First-principles data

L12 Pt3Pb (space group Pm-3m) / r2SCAN / average volume per atom 17 Å^3/atom [experimental value: volume 16.71 Å³/atom (diffraction)]